First-principles data

When rhombohedral InAlO3 (space group R3c, No. 161) (under biaxial strain of -1.5% in the (0001) plane) is calculated with DFT (PBEsol), the average volume per atom is 10.0 Å^3/atom.
When hexagonal LuZn2 (space group P6/mmm, No. 191) is calculated with mBEEF, the average volume per atom is 18.8 Å^3/atom.
We ran r2SCAN meta-GGA on rhombohedral AlGa3O6 (space group R3, No. 146) (under biaxial strain of +2% in the (0001) plane) and found that its average volume per atom is 9.6 Å^3/atom.
We ran DFT (PBEsol) on monoclinic RbCr5S8 (space group C2/m, No. 12) (under biaxial strain of +1.5% in the (001) plane) and found that its average volume per atom is 18.5 Å^3/atom. When unstrained RbCr5S8 (C2/m) is measured, the volume is 18.40 Å³/atom (diffraction).
When trigonal Li3YSb2 (space group P-3m1, No. 164) is calculated with r2SCAN meta-GGA, the average volume per atom is 21.3 Å^3/atom.
When trigonal Pt5S8Se2 (space group P-3m1, No. 164) (under 1.5 GPa) is calculated with rev-vdW-DF2, the average volume per atom is 17.9 Å^3/atom.
When B2 RhFe (space group Pm-3m, No. 221) is calculated with DFT-LDA, the average volume per atom is 12.6 Å^3/atom. Experimentally, RhFe (Pm-3m) has a volume of 13.41 Å³/atom (diffraction).
We ran DFT (PBEsol) on orthorhombic K2CdPb (space group Cmcm, No. 63) and found that its average volume per atom is 37.5 Å^3/atom. In experiments on K2CdPb (Ama2), the volume is 38.04 Å³/atom (diffraction).
We ran r2SCAN meta-GGA on In2AlAsN4 (space group Pm) and found that its average volume per atom is 14.1 Å^3/atom.
When trigonal TiPt3S4Se4 (space group P3m1, No. 156) (under 1 GPa) is calculated with r²SCAN+D3(BJ), the average volume per atom is 19.7 Å^3/atom.
We ran SevenNet-0 (machine-learned potential) on tetragonal Pb3ZrTi2O9 (space group P4/mmm, No. 123) and found that its average volume per atom is 13.4 Å^3/atom.
We ran DFT (PBEsol) on tetragonal Sc2TiPd (space group P4/mmm, No. 123) and found that its average volume per atom is 18.5 Å^3/atom.
We ran HSE12s on rhombohedral Nb2GaC (space group R-3m, No. 166) and found that its average volume per atom is 14.4 Å^3/atom.
When rhombohedral CuCN2 (space group R-3m, No. 166) is calculated with r2SCAN meta-GGA, the average volume per atom is 10.1 Å^3/atom. Experimentally, CuCN2 (Cmcm) has a volume of 10.86 Å³/atom (diffraction).
When monoclinic HfGa2F8 (space group C2/m, No. 12) is calculated with HSE06 hybrid DFT, the average volume per atom is 14.4 Å^3/atom.
We ran EAM (force field) on tetragonal TaAu5 (space group P4/mmm, No. 123) (-1.5% strain applied along the [100] axis) and found that its average volume per atom is 17.3 Å^3/atom.